Hartree-Fock gives C₄H₅F₂NO₂ (space group P2₁/c) (at 4.5 GPa) a calculated direct band gap of 15.78 eV.
hybrid DFT (HSE06) predicts that LaLuTa₂N₄O₂ (space group Fmm2) has a calculated direct band gap of 2.273 eV and a 50th-percentile optical transition energy of 5.812 eV.
DFT-PBEsol gives Li₈SnPbO₈ (space group Amm2) (using the Li₈SnGeO₈ cell parameters) a calculated direct band gap of 1.917 eV.
GW (G0W0@HSE06) gives In₂Ga₂B₄AsP₇ (space group P1) (P1 atomic arrangement with 25% mixed pairs) a calculated direct band gap of 0.882 eV.
B1WC gives Hf2N2BrI (space group Pmm2) a calculated direct band gap of 2.747 eV.
evGW0@r2SCAN predicts that Ge₂H₈N₂ (space group P2₁/c) (at 2 GPa) has a calculated direct band gap of 5.213 eV.
DD-r2SCANH predicts that Bi2O3 (space group P-421c) has a calculated direct band gap of 2.980 eV. Measurements on it find a band gap of 2.58 eV (β, tetragonal).
PBE0 predicts that Pb₂CdSnS₄ (space group P4mm) (+1% isotropic strain within the (001) plane) has a calculated direct band gap of 1.088 eV.
hybrid DFT (HSE06) predicts that Sr₂CN₂F₂ (space group P3̄m1) has a calculated direct band gap of 4.983 eV.
DFT (r2SCAN) gives Mg₂RuH₆ (space group Fm3̄m) (at 3 GPa) a calculated direct band gap of 3.546 eV.
hybrid DFT (HSE06) gives Ga₆AlPSb₆ (space group Imm2) a calculated direct band gap of 0.935 eV and a mh* (harmonic average over directions) of 0.202 mₑ.
hybrid DFT (HSE06) predicts that MgTeMoO₆ (space group P2₁2₁2) (+2% isotropic strain within the (001) plane) has a calculated direct band gap of 4.307 eV.
DSH gives SrClI (space group C2/m) (using the CaClI cell parameters) a calculated direct band gap of 6.310 eV.
HSE06@PBE predicts that carbon (space group Fd3̄m) has a calculated direct band gap of 6.925 eV. Experimentally, it has a smallest direct gap of 7.4 eV (diamond, 300 K).
HSE12s predicts that beta-PbO2 (space group P42/mnm) (-0.5% biaxial strain in the (110) plane) has a calculated direct band gap of 0.528 eV.
DFT-PBEsol predicts that BeCdSnSiP₄ (space group I4̄) has a calculated direct band gap of 1.353 eV.
hybrid DFT (HSE06) gives orthorhombic tridymite (silicon(IV) oxide) (space group C222₁) (+2.4% equibiaxial strain in (010), other strain components zero) a calculated direct band gap of 7.303 eV, an E_strained − E_unstrained of 1.417 meV/atom and a half-trace of the in-plane stress tensor (compression negative) of 0.914 GPa. In experiments on unstrained SiO2 (P42/mnm), the optical gap is 8.75 eV (single crystal, 290 K, optical absorption threshold).
SG4 predicts that C₅₂H₄₆O₄ (space group P1̄) has a calculated direct band gap of 1.876 eV.
hybrid DFT (HSE06) gives AgZn2AlTe4 (space group I-42m) a calculated direct band gap of 1.979 eV.
DFT (r2SCAN) predicts that ZnPb₄S₄Se (space group P1) has a calculated direct band gap of 1.431 eV.
DFT-PBEsol gives In6WO12 (space group R-3) (+3.6% uniaxial strain along [0001]) a calculated direct band gap of 1.964 eV.
HLE16 predicts that Cs₂ThBr₆ (space group Fm3̄m) (remark: doubtful) has a calculated direct band gap of 2.618 eV.
B1WC predicts that chalcopyrite CuGaS2 (space group I-42d) (-3.6% biaxial strain in the (110) plane, other dimensions held) has a calculated direct band gap of 2.370 eV. In the lab, unstrained CuGaS2 (chalcopyrite, I-42d) shows a band gap of 2.4 eV (direct).
rVV10 predicts that CIN (space group P4/nmm) has a calculated direct band gap of 4.013 eV.
rVV10 predicts that C₁₀H₂₂Cl₄Se₂Sn (space group C2/c) (at 0.5 GPa) has a calculated direct band gap of 2.443 eV.
DFT-PBEsol gives InAl3AsSb3 (space group Pmm2) (on the lattice of InAl3PSb3) a calculated direct band gap of 0.579 eV.
WC gives indium orthophosphate (space group P6₂22) a calculated direct band gap of 3.330 eV.
hybrid DFT (HSE06) predicts that Zr₃Ni₄Sb₂As₂ (space group I4̄2m) has a calculated direct band gap of 1.370 eV.
HSE12 predicts that In₄BP₅ (space group R3m) (using the Ga₄BP₅ cell parameters) (remark: doubtful) has a calculated direct band gap of 0.770 eV.
DFT (LDA) gives ordered Ba₀.₅Sr₀.₅ZrO₃ (space group R3m) a calculated direct band gap of 3.177 eV.
DFT (LDA) predicts that CoSb2-type iridium dinitride (uniaxial strain ε = -0.5% along [010]) has a calculated direct band gap of 0.899 eV.
HSEsol gives CdLaCuAsP (space group Cm) a calculated direct band gap of 1.416 eV.